Simulation summary

| compound | symmetry | system | functional | energy of Mn²⁺'s emission [eV] |
|---|---|---|---|---|
| CdSiF6 | R-3 | - | a hybrid's calculation of manganese's light (HSE06 ΔSCF on r2SCAN+U's structure, scaled to measurement) | 2.4 |
| ilmenite-type TiZnO3 | - | - | a hybrid's calculation of manganese's light (HSE06 ΔSCF on r2SCAN+U's structure, scaled to measurement) | 1.75 |
| CaCdBeSO4F4 | #51 | - | a hybrid's calculation of manganese's light (HSE06 ΔSCF on r2SCAN+U's structure, scaled to measurement) | 2.12 |
| ZnCdTl2F6 | #13 | - | a hybrid's calculation of manganese's light (HSE06 ΔSCF on r2SCAN+U's structure, scaled to measurement) | 2.1 |
| V2Mg3O8 | #166 | - | a hybrid's calculation of manganese's light (HSE06 ΔSCF on r2SCAN+U's structure, scaled to measurement) | 1.56 |
| TiZn4Ge2SiN8 | #1 | - | a hybrid's calculation of manganese's light (HSE06 ΔSCF on r2SCAN+U's structure, scaled to measurement) | 2 |
| Mg3Ca3Ag4Li2F18 | #127 | ion: Mn2+ | a hybrid's calculation of manganese's light (HSE06 ΔSCF on r2SCAN+U's structure, scaled to measurement) | 2.23 |
| Al2CaO4 | #11 | - | a hybrid's calculation of manganese's light (HSE06 ΔSCF on r2SCAN+U's structure, scaled to measurement) | 1.82 |